GeHfO$_{4}$ (No. 150) by HSE03 => theoretical E$_{gap}$ 5.43 eV
HfTaMoC3 (P-3m1) by r2SCAN meta-GGA => DOS within ~0.4 eV of E$_{F}$ 0.336 states/eV per atom
Sc$_{4}$N$_{3}$F$_{3}$ (No. 5), uniaxial strain ε = +2% along [100] by PET-MAD-S 1.6 (machine-learned potential) => E$_{strained}$ − E$_{unstrained}$ 1.773 meV/atom, uniaxial stress (+ tensile, − compressive) 2.271 GPa
ZnCuO$_{2}$ (No. 156) by DFT (PBEsol) => lowest zone-centre optic mode frequency (negative when imaginary) 81.28 1/cm
Zn$_{3}$Mg$_{2}$O$_{5}$ (No. 8), -0.5% (001) biaxial strain by r2SCAN meta-GGA => distance from Mg to its farthest first-shell neighbor 1.965 Å, strain along the (001) plane normal 0.646 %
MgLaYO4 (I4mm), at 6 GPa by GW (G₀W₀@PBE) => theoretical E$_{gap}$ 4.19 eV
Hf3Al3C5 (P63/mmc), +2% biaxial strain in the (0001) plane, other dimensions held by optB88-vdW => DOS within ~0.4 eV of E$_{F}$ 0.088 states/eV per atom
NbTiSr$_{2}$O$_{6}$ (No. 123) by SevenNet-0 (machine-learned potential) => bulk elastic modulus 165 GPa
GeZrO4 (Pmn21) by SevenNet-l3i5 (machine-learned potential) => polycrystalline shear modulus in the Voigt-Reuss-Hill approximation 93.24 GPa, Hill-averaged Young's modulus 241.9 GPa, Poisson's ratio (Hill) 0.297, isotropic aggregate V$_{P}$ 7.687 km s⁻¹, transverse elastic wave velocity in the polycrystal 4.128 km s⁻¹, Debye temperature (elastic) 607.5 K
Ti3VB4 (Pm) by DFT (PBE) => minimum first-shell coordination distance d$_{min}$ of V 2.283 Å, distance from V to its farthest first-shell neighbor 2.298 Å
Ir3Pt (Pm-3m) by MACE-MPA-0 (machine-learned potential) => isotropic aggregate V$_{P}$ 5.255 km s⁻¹, transverse elastic wave velocity in the polycrystal 2.803 km s⁻¹, Debye temperature (elastic) 381.5 K
AlInS$_{3}$ (No. 8), uniaxial strain ε = -2% along [010] by revPBE+D3(BJ) => volume 19.6 Å3/atom
VNbTa$_{4}$N$_{6}$ (No. 174) by LAK => DOS within ~0.4 eV of E$_{F}$ 0.148 states/eV per atom
Ni$_{2}$MnScP$_{2}$ (No. 31) by DFT (PBEsol) => DOS within ~0.4 eV of E$_{F}$ 0.576 states/eV per atom, DOS spin polarization near E$_{F}$ -0.51 %, highest spin moment of any atom 2.934 Bohr magnetons
CsRb3Au4 (Im-3m) by r2SCAN meta-GGA => length of lattice vector a 8.304 Å, density ρ 6.827 g/cm³, average nearest-neighbor distance ⟨d$_{NN}$⟩ 3.596 Å
SnNi$_{3}$PbS$_{2}$ (No. 166) by DFT (PBE) => bulk elastic modulus 61 GPa
IrLaP (No. 109), -1.5% (110) biaxial strain by optB88-vdW => DOS within ~0.2 eV of E$_{F}$ 0.652 states/eV per atom
Ni$_{2}$GeSi (No. 25), uniaxial strain ε = +1.6% along [100] by PET-OMat-S (machine-learned potential) => volume 12.4 Å3/atom
ErKH$_{2}$ (No. 164) by MACE-MPA-0 (machine-learned potential) (remark: without LO-TO splitting) => highest-frequency Γ mode without LO–TO splitting 1173 1/cm
Au$_{2}$Cs$_{2}$I$_{3}$Cl$_{3}$ (No. 42), uniaxially strained by -3.6% along [001], zero transverse strain by DFT (PBE) => hole conductivity effective mass (directional harmonic mean) 0.166 m_0, uniaxial stress (+ tensile, − compressive) -0.730 GPa
AlTi (No. 166) by DFT (PBEsol) => formation energy -0.19 eV/atom; vs experiment: AlTi (P4/mmm): formation enthalpy -75 kJ/mol (298 K)
Sc$_{4}$ZnCdO$_{8}$ (No. 216) by SevenNet-0 (machine-learned potential) => polycrystalline shear modulus in the Voigt-Reuss-Hill approximation 54.27 GPa, Hill-averaged Young's modulus 144.1 GPa, elastic stiffness constant C$_{11}$ 193.6 GPa, elastic stiffness constant C$_{12}$ 111.7 GPa, elastic stiffness constant C$_{44}$ 65.55 GPa
TaWS2Se2 (P-6m2), +1.6% uniaxial strain along [11-20] by DFT (PBEsol) => DOS within ~0.2 eV of E$_{F}$ 0.440 states/eV per atom
c-BN by SevenNet-0 (machine-learned potential) => volume 5.9 Å3/atom; vs experiment: volume 5.91 Å³/atom (diffraction)